- NbLaCa$_{2}$O$_{6}$ (space group C2/m): r²SCAN+D3(BJ)-ATM atomic volume 14.2 Å^3/atom
- zinc-blende GaN (space group F-43m), +3% biaxial strain in the (110) plane, other dimensions held: HSE06 calculated bandgap energy 2.44 eV; vs experimental value: unstrained GaN (zincblende, F-43m): band gap = 3.3 eV (0 K, direct)
- Ir4GeSi (space group P4mm): r²SCAN ρλ along the c-axis 12.25 10⁻¹⁶ Ω m²
- BaZrO3 (space group C2221), on the lattice of BaTiO3: RS-DDH calculated bandgap energy 5.13 eV; vs experimental value: unstrained BaZrO3 (perovskite, Pm-3m): band gap = 5.0 eV (powder, optical spectroscopy)
- ScSbO$_{4}$ (space group Cmmm): r²SCAN unit-cell edge length a 6.612 Å, b 6.887 Å, c-axis lattice parameter 3.138 Å, crystal density 5.362 g/cm3, mean nearest-neighbour distance 1.996 Å
- TiZn$_{6}$O$_{8}$ (space group Fm$\bar{3}$m), -0.75% uniaxial strain along [111]: rigid-ion Morse (force field) atomic volume 9.8 Å^3/atom
- LaY$_{5}$N$_{6}$ (space group C2/m): PET-MAD-S 1.6 (machine-learned potential) wavenumber of the lowest-lying optical phonon at the Brillouin zone centre (negative if imaginary) 112.9 1/cm
- Ba$_{4}$TeO$_{3}$ (space group Pm$\bar{3}$m): r²SCANh (remark: doubtful: it includes the strain energy of another functional's geometry) formation energy referenced to the Fm$\bar{3}$m phases of BaO and BaTe 568.5 meV per atom